DFT results

In experiments on unstrained MgCNi3 (Pm-3m), the plasma energy is 2.11 eV (polycrystal, 300 K, Drude-Lorentz fit to infrared conductivity). DFT (PBEsol) gives MgCNi3 (space group Pm-3m) (-3% biaxial strain in the (001) plane, other dimensions held) a N(E) within ~0.2 eV of E_F of 0.828 states/eV per atom, a directionally averaged bare plasma frequency of 3.536 eV, a Drude ħω_p (ab-plane component) of 3.554 eV, a c-axis Drude plasma frequency of 3.500 eV, a mean ρ_0 × λ over crystal directions of 10.41 10⁻¹⁶ Ω m² and a bulk resistivity × MFP, basal plane of 10.49 10⁻¹⁶ Ω m². revPBE gives LuAuGe (space group P63mc) (at 8 GPa) (remark: doubtful) a N(E) within ~0.2 eV of E_F of 0.141 states/eV per atom. r2SCAN meta-GGA predicts that CsCl-type ruthenium monosilicide has a room-temperature resistivity of 4.7 μΩ-cm. r2SCAN meta-GGA predicts that B2 TiRu (space group Pm-3m) has a N(E) within ~0.2 eV of E_F of 0.237 states/eV per atom and a mean Fermi speed of 6.653 10⁵ m/s. Experiment gives unstrained BP (zinc blende, F-43m) a band gap of 2.0 eV. GW (G0W0 from PBEsol) predicts that zinc-blende boron monophosphide (-4.5% biaxial strain parallel to (111), zero out-of-plane strain) has a calculated E_gap of 1.36 eV. When AgCl (Fm-3m) is measured, the band gap is 3.2 eV (rock-salt, 300 K, indirect). DFT (PBEsol) gives rock-salt AgCl (space group Fm-3m) (started as P21/m) a calculated E_gap of 0.72 eV. DFT-LDA predicts that B2 TiOs (space group Pm-3m) has a N(E) within ~0.2 eV of E_F of 0.220 states/eV per atom. When In0.5Ga0.5N (alloy, wurtzite, P63mc) is measured, the band gap is 1.75 eV (film, 295 K, optical absorption). r2SCAN meta-GGA gives rhombohedral ordered In0.5Ga0.5N (space group R-3m) (under biaxial strain of -1% in the (0001) plane) a calculated lowest direct band-gap energy E_dir of 1.254 eV. In the lab, CsCl (CsCl structure, Pm-3m) shows a Debye temperature of 174 K (0 K, calorimetric, low-temperature limit, low-temperature specific heat). In the lab, CsCl (CsCl type, Pm-3m) shows a longitudinal speed of sound of 2.82 km/s (286 K, Hill average from single-crystal constants, ultrasonic pulse) and a transverse speed of sound of 1.594 km/s (286 K, Hill average from single-crystal constants, ultrasonic pulse). PET-OMAD-S (machine-learned potential) gives rhombohedral caesium chloride (space group R-3m) a v_L (polycrystal) of 2.774 km/s, a transverse sound velocity v_t of the polycrystalline aggregate of 1.589 km/s and a Debye temperature (elastic) of 163.0 K. PET-OMAD-S (machine-learned potential) gives HfScB4 (space group Pmmm) a transverse sound velocity v_t of the polycrystalline aggregate of 5.148 km/s and a Debye temperature (elastic) of 786.0 K. In the lab, SiO2 (P41212) shows a Debye temperature of 475 K (α-cristobalite, calorimetric, low-temperature limit, approximate). PET-OMAD-S (machine-learned potential) gives low cristobalite (silicon(IV) oxide) a Debye temperature (elastic) of 531.5 K. In the lab, CaHg (Pm-3m) shows a formation enthalpy of -114 kJ/mol (298 K, Knudsen effusion mass spectrometry). DFT-LDA predicts that CsCl-type CaHg (space group Pm-3m) has a heat of formation of -0.68 eV per atom. When NaBr (Fm-3m) is measured, the highest zone-centre phonon is 135 cm⁻¹ (film, far-infrared transmission). DFT-LDA gives B1 sodium bromide (1 GPa) (remark: without LO-TO splitting) a top zone-centre optical mode of 170 cm^-1. GW (G0W0 from PBE) gives wurtzite beryllium monosulfide a calculated lowest direct band-gap energy E_dir of 6.654 eV. DFT (PBEsol) predicts that tetragonal Bi1 Li1 (space group P4/mmm) has a N(E) within ~0.2 eV of E_F of 0.321 states/eV per atom, a mean Fermi speed of 13.17 10⁵ m/s, a Voigt–Reuss–Hill shear modulus of 14.00 GPa, a Young's modulus (Voigt–Reuss–Hill average) of 37.53 GPa, a C11 of 92.82 GPa and a C12 of 21.83 GPa. DFT (PBEsol) gives hexagonal Ga2 Y1 (space group P6/mmm) (remark: without LO-TO splitting) a top zone-centre optical mode of 276 cm^-1. Experimentally, Rb (Im-3m) at ambient pressure has a plasma energy of 3.65 eV (from optical plasma edge, core polarisation neglected). DFT (PBEsol) gives cubic elemental rubidium (space group Im-3m) (4.5 GPa) a N(E) within ~0.2 eV of E_F of 0.929 states/eV per atom, a mean Fermi speed of 5.674 10⁵ m/s, a directionally averaged bare plasma frequency of 4.148 eV and a mean ρ_0 × λ over crystal directions of 17.16 10⁻¹⁶ Ω m². As measured, unstrained AlAs (zincblende, F-43m) has a band gap of 2.13 eV (300 K, indirect). GW (G0W0 from PBE) predicts that zinc-blende AlAs (space group F-43m) (-0.75% biaxial strain in the (001) plane) has a calculated E_gap of 1.96 eV. HSE06@PBE gives trigonal ordered Ga0.5Al0.5N (space group P3m1) (under biaxial strain of +1.2% in the (0001) plane) a calculated lowest direct band-gap energy E_dir of 4.061 eV. When NiTe (P63/mmc) is measured, the bulk modulus is 103 GPa. DFT (PBEsol) predicts that NiAs-type nickel monotelluride has a K_0 of 119 GPa. DFT-LDA predicts that rhombohedral Al1 B1 P2 (space group R3m) (-1% strain applied along the [11-20] axis) has a calculated lowest direct band-gap energy E_dir of 1.553 eV. In the lab, RuAl (Pm-3m) shows a density of 7.87 g/cm³ (CsCl type (B2), theoretical density) and a = 2.992 Å (diffraction). DFT (PBEsol) gives B2 ruthenium monoaluminide (space group Pm-3m) a crystal density of 8.068 g/cm^3, an average nearest-neighbor distance of 2.577 Å, a length of lattice vector a of 2.976 Å and an Al-site bond length averaged over the 12 nearest neighbours of 2.710 Å. r2SCAN meta-GGA predicts that tetragonal Hf2 Pd1 (space group I4/mmm) (under biaxial strain of +0.5% in the (001) plane) has a N(E) within ~0.2 eV of E_F of 0.577 states/eV per atom, a mean Fermi speed of 5.021 10⁵ m/s, a directionally averaged bare plasma frequency of 4.756 eV, a Drude ħω_p (ab-plane component) of 4.851 eV, a c-axis Drude plasma frequency of 4.559 eV and a mean ρ_0 × λ over crystal directions of 12.26 10⁻¹⁶ Ω m². As measured, unstrained Sn (Fd-3m) has a volume of 34.19 Å³/atom (diffraction). r2SCAN meta-GGA gives alpha-Sn (space group Fd-3m) (+0.8% biaxial strain in the (110) plane) a mean atomic volume of 35.8 Å3/atom. PET-OMAD-S (machine-learned potential) gives orthorhombic indium monoiodide (space group Cmcm) a Voigt–Reuss–Hill shear modulus of 9.87 GPa, a Young's modulus (Voigt–Reuss–Hill average) of 25.18 GPa, a ν_VRH of 0.275, a v_L (polycrystal) of 2.339 km/s, a transverse sound velocity v_t of the polycrystalline aggregate of 1.303 km/s and a Debye temperature (elastic) of 132.7 K. r2SCAN meta-GGA predicts that tetragonal ordered Ga0.5Al0.5P (space group P-4m2) has a conduction-band effective mass of 0.48 mₑ. r2SCAN meta-GGA predicts that NbMo (space group P21/m) has a lowest q = 0 optical phonon frequency ν_opt (minus sign if imaginary) of 180.7 cm^-1. DFT (PBEsol) predicts that tetragonal Al1 As2 B1 (space group P-4m2) (6 GPa) (remark: without LO-TO splitting) has a top zone-centre optical mode of 638 cm^-1. DFT (PBEsol) predicts that tetragonal B1 Hf1 Si1 Zr1 (space group P4/mmm) (remark: without LO-TO splitting) has a top zone-centre optical mode of 451 cm^-1. In experiments on unstrained ZnO (P63mc), the band gap is 3.4 eV. GW (G0W0 from PBE) gives wurtzite zinc monoxide (space group P6_3mc) (under biaxial strain of +3.6% in the (0001) plane) a calculated lowest direct band-gap energy E_dir of 1.937 eV. In experiments on NiSi2 (Fm-3m) at ambient pressure, the plasma energy is 4.6 eV. DFT (PBEsol) gives fluorite-type nickel disilicide (8 GPa) a N(E) within ~0.2 eV of E_F of 0.289 states/eV per atom, a mean Fermi speed of 6.282 10⁵ m/s, a directionally averaged bare plasma frequency of 5.356 eV and a mean ρ_0 × λ over crystal directions of 13.21 10⁻¹⁶ Ω m². In the lab, KBiS2 (R-3m) shows a volume of 27.18 Å³/atom (293 K, diffraction). DFT (PBEsol) gives KBiS2 (space group R-3m) a mean atomic volume of 26.6 Å3/atom.